First-principles data

| Compound | Space group | Case | observed | Functional | Remark | Result |
|---|---|---|---|---|---|---|
| 3C-SiC | F-43m | +2.4% uniaxial strain along [110] | unstrained SiC (3C, F-43m): electron mass 0.32 m_e (conductivity) | DFT-LDA | doubtful: differences from other cells or methods may come from unequal k-meshes, smearings or other settings | m_e* 0.30 mₑ |
| GeSiC2 | R3m | -2.4% biaxial strain in the (11-20) plane | - | revTPSS | - | calculated VBM–CBM gap 0.00 eV |
| tetragonal TiNbC₂ | P4/mmm | - | - | DFT (PBEsol) | - | E_form -0.81 eV per atom |
| cubic Laves phase SrPd2 | Fd-3m | - | volume 19.97 Å³/atom (diffraction) | r2SCAN meta-GGA | - | V/N 20.2 A^3/atom |